Calculated properties

Task: estimate the HSE06 hybrid DFT result for discandium carbide (space group P-3m1).
Answer: density of states within about 0.2 eV of the Fermi energy 0.498 states/eV per atom and mean magnitude of the group velocity on the Fermi surface 3.117 10⁵ m/s

Q: What does r2SCAN meta-GGA give for AuCuBr6 (space group R-3) (-3% biaxial strain in the (0001) plane)?
A: The volume per atom is 26.0 Å3/atom.

Task: estimate the r2SCAN meta-GGA result for Ag4SiGeS6 (space group P1) (+1% uniaxial strain along [100]).
Answer: largest S–ligand distance in the first coordination shell 2.620 Å and average strain perpendicular to the loading direction -0.335 %

Task: estimate the DFT-LDA result for palladium monosulfide (space group P6_3/mmc) (-2% biaxial strain in the (0001) plane).
Answer: volume per atom 15.2 Å3/atom
Experiment gives unstrained PdS (P42/m) a volume of 17.08 Å³/atom (diffraction).

Task: estimate the HSE06 hybrid DFT result for the Sr-Ru-Ga compound SrRu2Ga5 (space group Immm).
Answer: density of states within about 0.2 eV of the Fermi energy 0.410 states/eV per atom, G_Hill 34.08 GPa, Young's modulus (Voigt–Reuss–Hill average) 88.85 GPa, Poisson's ratio from the Hill-averaged bulk and shear moduli 0.304, polycrystalline longitudinal elastic wave velocity v_l 4.125 km s⁻¹ and polycrystalline transverse sound velocity 2.190 km s⁻¹

Task: estimate the r2SCAN meta-GGA result for the rubidium gallium hafnium oxide RbGaHf2O6 (space group P4/mmm) (at 7.5 GPa).
Answer: volume per atom 13.8 Å3/atom

Q: What does TPSSh give for the silver mercury sulfide AgHgS (space group Ima2)?
A: The calculated direct band gap is 1.649 eV and the median ħω of optical transitions is 4.112 eV.

Task: estimate the r2SCAN meta-GGA result for the lanthanum platinum gallium oxide LaPtGaO6 (space group P312).
Answer: density of states within about 0.2 eV of the Fermi energy 0.884 states/eV per atom